Simulation summary

r2SCAN+U gives KFeBr3 (Pnma) a ρ_calc of 3.94 g/cm^3 and an energy relative to competing phases of -15 meV atom⁻¹.
r2SCAN+rVV10 predicts that CsAlTe3 (P21/c) has a relative mass taken up as O2 in the first step of 4.4 %.
DFT-PBE predicts that trigonal Zr2CH2 (P-3m1, No. 164) has a ρ_calc of 6.07 g/cm^3, a cohesive energy (E_coh) of 5.77 eV atom⁻¹ and a Fermi-level density of states of 0.14 per eV per atom.
DFT-HSE06 gives orthorhombic Li3BaCuSe3 (Pmma, No. 51) a computed energy band gap of 1.90 eV.
r2SCAN+D4 gives rhombohedral IrTe6Br3 (R-3c, No. 167) a volume of 34.9 Å³ per atom.
r2SCAN+U predicts that monoclinic BaFeO3 (C2/c, No. 15) has a volume of 13.5 Å³ per atom. In experiments on BaFeO3 (R3m), the volume is 13.08 Å³/atom (293 K, diffraction).
DFT-HSE06 gives tetragonal PmTeCl (P4/nmm, No. 129) (remark: 4f levels left out) a computed smallest valence-to-conduction band separation at the same k-point of 0.99 eV.
DFT-r2SCAN gives CsVF3 (R-3m) a total magnetic moment per atom of 0.00 μB per atom.
r2SCAN+U predicts that rhombohedral CuFeCl6 (R3, No. 146) has a ρ_calc of 2.88 g/cm^3 and an energy relative to competing phases of 23 meV atom⁻¹.
HSEsol predicts that trigonal Li5Te2Br (P3m1, No. 156) has a computed smallest valence-to-conduction band separation at the same k-point of 3.46 eV, a ρ_calc of 3.30 g/cm^3 and an energy relative to competing phases of 32 meV atom⁻¹.
r2SCAN+U predicts that tetragonal RaBaFeTeO6 (I-4m2, No. 119) has a maximum atomic magnetic moment μ_max of 3.41 μ_B, a Js of 0.00 T and an energy of the lowest non-ferromagnetic order relative to the ferromagnetic state of -23 meV per magnetic atom.
r2SCAN+D4 gives IOCl5 (Cm) a ρ_calc of 2.27 g/cm^3 and an energy relative to competing phases of 106 meV atom⁻¹.
HSEsol predicts that vacancy-ordered double perovskite Rb2SnCl6 has a formation enthalpy of -1.63 eV atom⁻¹. When it is measured, the formation enthalpy is -1529 kJ/mol (powder, 298 K, solution calorimetry).
DFT-PBE predicts that orthorhombic Cs2CdTe2 (Cmc2_1, No. 36) has a computed smallest valence-to-conduction band separation at the same k-point of 0.79 eV.
r2SCAN+rVV10 gives triclinic Ba2Sn3O7(OH)2 (P-1, No. 2) a computed energy band gap of 1.39 eV.
DFT-r2SCAN gives monoclinic Li2GeWO6 (C2, No. 5) a volume of 10.7 Å³ per atom.
DFT-r2SCAN gives hexagonal Ta2CP (P6_3/mmc, No. 194) a volume of 13.5 Å³ per atom.
DFT-PBE gives spinel HgCr2O4 a maximum atomic magnetic moment μ_max of 2.40 μ_B, a Js of 0.00 T and an energy of the lowest non-ferromagnetic order relative to the ferromagnetic state of -7 meV per magnetic atom. In the lab, it shows an ordered moment of 1.74 μB (for Cr, assuming a single magnetic phase, at a low temperature, by neutron diffraction, on a polycrystal).
r2SCAN+rVV10 predicts that trigonal Hg3NbF6 (P-31m, No. 162) has a ρ_calc of 8.20 g/cm^3, a cohesive energy (E_coh) of 3.77 eV atom⁻¹ and a Fermi-level density of states of 0.08 per eV per atom.
r2SCAN+rVV10 predicts that Ba2SrBr6 (P-3) has a total magnetic moment per atom of 0.00 μB per atom.
DFT-r2SCAN predicts that tetragonal LaMn2Al2 (I4/mmm, No. 139) has a formation enthalpy of -0.29 eV atom⁻¹.
DFT-r2SCAN predicts that elpasolite Cs2KCoF6 has a ρ_calc of 4.54 g/cm^3, an energy relative to competing phases of -46 meV atom⁻¹ and a cohesive energy (E_coh) of 4.01 eV atom⁻¹.
DFT-r2SCAN predicts that monoclinic Li3Mn7Cu3P7 (Cm, No. 8) has a maximum atomic magnetic moment μ_max of 3.82 μ_B, a Js of 0.00 T, a spin polarization ratio at the Fermi energy (absolute value) of 0.0 % and an energy of the lowest non-ferromagnetic order relative to the ferromagnetic state of -402 meV per magnetic atom.
DFT-PBE predicts that trigonal MnFeGe3 (P3m1, No. 156) has a maximum atomic magnetic moment μ_max of 1.99 μ_B, a Js of 0.00 T, a spin polarization ratio at the Fermi energy (absolute value) of 0.0 % and an energy of the lowest non-ferromagnetic order relative to the ferromagnetic state of -57 meV per magnetic atom.
r2SCAN+rVV10 predicts that trigonal RbAu4Te2 (P-3m1, No. 164) has a formation enthalpy of -0.20 eV atom⁻¹.
DFT-PBE gives cubic ErMg (Pm-3m, No. 221) a G of 21 GPa and a Young's modulus of 54 GPa.
HSEsol predicts that rhombohedral CaLuCuS3 (R3m, No. 160) has a formation enthalpy of -1.82 eV atom⁻¹.
the learned potential PET-MAD, at its own relaxed structure and not DFT's gives orthorhombic K2CuBePSe (Pnma, No. 62) a volume V after geometry optimisation with a machine-learned force field of 22.46 Å³ per atom, a MLIP formation energy (MLIP-relaxed structures) of -0.707 eV atom⁻¹ and a MLIP energy above competing phases (MLIP-relaxed structures) of 88 meV atom⁻¹.
r2SCAN+rVV10 predicts that hexagonal BaFe(CN)3 (P6_3/m, No. 176) has a volume of 14.0 Å³ per atom.
PBE0 gives orthorhombic CoO(OH) (Pmn2_1, No. 31) a volume of 6.8 Å³ per atom. In experiments on CoO(OH) (P63/mmc), the volume is 7.77 Å³/atom (diffraction).
DFT-r2SCAN gives hexagonal Mn2GeAs (P-6m2, No. 187) a maximum atomic magnetic moment μ_max of 3.49 μ_B, a Js of 1.16 T, a spin polarization ratio at the Fermi energy (absolute value) of 3 % and an energy of the lowest non-ferromagnetic order relative to the ferromagnetic state of 6.2 meV per magnetic atom.
r2SCAN+U gives FeCrO4 (I-4m2) a volume of 23.3 Å³ per atom.